1. C10H18CaCl2N2O4 (P21/c): r2SCAN+rVV10 bandgap pressure coefficient α_P 45.2 meV/GPa, calculated bandgap volume deformation potential α_V -0.97 eV, calculated rate of change of the minimum vertical gap with the natural logarithm of volume -0.82 eV, bulk modulus 21.5 GPa
2. orthorhombic CaSn3S4 (Cmmm): DFT-r2SCAN Re(ε) at 633 nm 14, imaginary part of the dielectric function at 633 nm 11
3. orthorhombic ZrIr6Zn5 (Cmmm): DFT-r2SCAN perceptual lightness L* 74, color coordinate a* 0.00, CIE 1976 b* coordinate 0.00, C* 0.00
4. tetragonal SrPd6As2 (P4/mmm): DFT-r2SCAN single-crystal elastic constant C11 147 GPa, single-crystal elastic constant C12 12.7 GPa, single-crystal elastic constant C13 76.2 GPa, single-crystal elastic constant C33 91.6 GPa, single-crystal elastic constant C44 46.5 GPa, single-crystal elastic constant C66 5.1 GPa
5. NiZn4 (I4/m): DFT-r2SCAN single-crystal elastic constant C16 -19.0 GPa
6. monoclinic indium monoselenide (C2/m): r2SCAN+rVV10 bandgap pressure coefficient α_P 24.6 meV/GPa, calculated bandgap volume deformation potential α_V -0.54 eV, calculated rate of change of the minimum vertical gap with the natural logarithm of volume 0.30 eV, bulk modulus 21.8 GPa [experiment: bulk modulus = 44 GPa (equation-of-state fit)]
7. tetragonal La2CuAl7 (P-4m2): DFT-r2SCAN unscreened Drude plasma energy 2.69 eV, minimum unscreened plasma energy over polarizations 2.39 eV, lowest volume plasmon energy E_p 13.56 eV, quasi-static Q_LSPR (−ε_1/ε_2) at 633 nm 0.14, solar-weighted absorptance of an optically thick sample 37 %, visible transmittance T_vis at a film thickness of 10 nm 17 %
8. rhombohedral Ra2LaBiO6 (R-3): DFT-r2SCAN energy separation between the two highest valence bands 0.00 eV
9. orthorhombic RhPtSn2 (Pmc21): DFT-r2SCAN (ρλ)_max (worst transport axis) 37.7 ×10⁻¹⁶ Ω m²
10. triclinic Ni2CoTi3(PO4)6 (P1): r2SCAN+U shifted to the HSE06 gap calculated blueshift of the absorption onset from the bandgap 0.21 eV, absorption threshold for vertical transitions at α = 10 μm⁻¹ 4.22 eV, coefficient of direct absorption for 589 nm light 0.00 per μm, η_max of an ideal 0.5 μm thick solar cell (direct transitions only) 7.0 %
11. MgVBO4 (Cmcm): r2SCAN+U shifted to the HSE06 gap zero-frequency electronic refractive index 1.91, ion-clamped dielectric constant 3.64, refractive index n (λ = 589 nm) 1.94, optical birefringence (λ → ∞) 0.172, birefringence at a wavelength of 589 nm 0.198, Abbe number (ν_d) 32
12. C12H20N2O2 (C2/c): r2SCAN+rVV10 m_e* at 2° from the (100) plane normal 11 m₀, conduction-band effective mass at 2° from the c axis 19 m₀, effective electron mass in the b direction 44 m₀
13. orthorhombic Sc2CrSbO8 (Cmmm): DFT-HSE06 calculated band-gap energy 1.57 eV
14. hexagonal Ta4Fe3 (P6/mmm): r2SCAN+SOC magnetocrystalline anisotropy coefficient -2.11 MJ/m³, anisotropy energy E_ani -0.46 meV per magnetic atom, μ₀M_spin 0.54 T
15. RhTe5 (Cmmm): r2SCAN+rVV10 Rh 4d PDOS per atom integrated over occupied states 8.4, centre of gravity of the occupied Rh 4d states with respect to the Fermi energy -2.30 eV, Te 5s PDOS per atom integrated over occupied states 1.9, centre of gravity of the occupied Te 5s states with respect to the Fermi energy -11.59 eV, Te 5p PDOS per atom integrated over occupied states 4.0, centre of gravity of the occupied Te 5p states with respect to the Fermi energy -3.42 eV
16. trigonal Zr10CoBi6 (P-31m): DFT-r2SCAN Bi 6p PDOS per atom integrated over occupied states 3.5, centre of gravity of the occupied Bi 6p states with respect to the Fermi energy -3.74 eV